{"compound": "tetragonal Sc5CoAg4", "space_group": "#123", "method": "r²SCAN+rVV10", "volume [Å³ per atom]": 18.8}
{"compound": "monoclinic TaMo3Se4S2Te2", "space_group": "#8", "method": "r²SCAN+D3(BJ)", "volume [Å³ per atom]": 21.5}
{"compound": "Hg2Zn8S2Te3Se5", "space_group": "C2", "method": "LDA", "volume [Å³ per atom]": 23.5}
{"compound": "triclinic RuPt5Ag4Cu4", "space_group": "#1", "method": "SevenNet-l3i5 (machine-learned potential)", "volume [Å³ per atom]": 15.2}
{"compound": "tetragonal zirconium germanate (ZrGeO4)", "space_group": "#88", "method": "rigid-ion Morse (force field)", "volume [Å³ per atom]": 10.5, "expt.": "volume = 10.41 Å³/atom (diffraction)"}
{"compound": "Ni4ZnO5", "space_group": "Immm", "method": "r²SCAN", "remark": "not the ground state", "volume [Å³ per atom]": 9.3}
{"compound": "monoclinic Sn4BiP2", "space_group": "#12", "method": "r²SCAN", "volume [Å³ per atom]": 25.8}
{"compound": "monoclinic In2Ga2TeSe2S", "space_group": "#6", "method": "r²SCAN+D3(BJ)", "volume [Å³ per atom]": 27.9}